Computed values

Calculations on B₅Nd₂Os₃ (space group C2) with r2SCAN yield a density ρ of 10.85 g/cm³, a decomposition energy (negative if stable) of 244 meV per atom and a density of states at the Fermi level of 0.38 per eV per atom.
With HSE06, we obtain for LuNbO4 (space group P2/c) a calculated lowest direct bandgap of 5.22 eV.
Calculations on Bi₂Cu₂HgS₅ (space group R3m) with r2SCAN+rVV10 yield a total magnetic moment per atom of 0.0 Bohr magnetons per atom.
With r2SCAN+D4, we obtain for LuCuSeS (space group P21/m) a density ρ of 6.99 g/cm³ and a decomposition energy (negative if stable) of 21 meV per atom.
Experiment gives SbSe2Tl (monoclinic, P21) a band gap of 0.82 eV (single crystal). Calculations on SbSe₂Tl (space group P2₁/m) with HSE06 yield a calculated lowest direct bandgap of 1.23 eV.
With r2SCAN, we obtain for O₃Rb₂SbTl (space group P2₁3) a density ρ of 5.44 g/cm³, a decomposition energy (negative if stable) of -25 meV per atom and a cohesive energy of 3.56 eV per atom.
Calculations on ZnAl2S4 (space group Fd-3m) with r2SCAN+rVV10, averaged at 300 K yield an average effective mass of holes of 0.73 m₀.
In experiments on CaN2Ti (Pmmn), the volume is 13.41 Å³/atom (293 K, diffraction). Calculations on CaN₂Ti (space group P6₃/mmc) with r2SCAN+rVV10 yield a V/N of 11 Å³/atom.
Calculations on LaTl₂Zn₂ (space group I4/mmm) with r2SCAN yield a highest zone-centre vibrational wavenumber excluding the longitudinal-optical (LO) shift of 233 cm^-1, a frequency of the lowest-lying optical mode of 56 cm^-1 and a ν(La) for oscillation in unison with its own images of 66 cm^-1.
Calculations on Mn₄SSe₃ (space group Pm3̄m) with r2SCAN+rVV10 yield a total magnetic moment per atom of 0.0 Bohr magnetons per atom.
With r2SCAN+D4, we obtain for (NO2)NO2Cl2F4 (space group Pm) a V/N of 17 Å³/atom.
With r2SCAN, we obtain for moëloite (Pb₆S₁₇Sb₆) an ε(0) of 53.
Calculations on beta-zirconium nitride iodide with r2SCAN yield a clamped-ion dielectric permittivity ε(∞) of 6.73.
With r2SCAN+rVV10, we obtain for Ca₃CuN₄Zr₂ (space group R3m) an E_f of -1.4 eV per atom.
With r2SCAN, we obtain for KOsO3N (space group Cc) an E_f of -1.1 eV per atom.
Calculations on GaS₄TlY₂ (space group R3̄m) with a calculation of effective masses (r2SCAN on HSE06's structure, without spin-orbit coupling) yield an average effective mass of holes with the r²SCAN functional of 0.37 m₀, an electron effective mass for density of states calculations of 2.91 m₀, a minimum directional electron effective mass of 1.03 m₀, a heaviest principal electron mass of 3.01 m₀, a splitting between the lowest and next conduction bands at the conduction band minimum of 0.12 eV and a density of states effective mass of holes m_dh of 0.39 m₀.
Calculations on Zn2P2Se6 (space group C2/m) with HSE06 yield a calculated lowest direct bandgap of 2.56 eV.
Calculations on AgLiTe (space group F4̄3m) with r2SCAN with spin-orbit coupling yield a r2SCAN+SOC band gap of 1.02 eV.
Calculations on CaPdIn4 (space group Cmcm) (no spin) with r2SCAN+rVV10 yield a density ρ of 7.22 g/cm³, a cohesive energy of 3.41 eV per atom and a density of states at the Fermi level of 0.318 per eV per atom.
With r2SCAN, we obtain for Rb4WRe2O12 (space group I-42d) an E_f of -2.1 eV per atom.
With r2SCAN+rVV10, we obtain for Cs₂I₄Sr (space group I4/mmm) an E_f of -1.8 eV per atom.
With r2SCAN+rVV10, we obtain for BaK₃SbTe (space group Pmma) an E_f of -1.1 eV per atom.
With isotropic Eliashberg theory in r2SCAN, we obtain for TiCu2P (space group Cmcm) an isotropic Eliashberg T_c (r2SCAN) of 0.9 K.
Calculations on BaPd₃Tl₂ (space group P6mm) with phonons alone in r2SCAN, at 300 K yield a mean free path of conduction electrons at 300 K with the r2SCAN meta-GGA of 15.2 nm.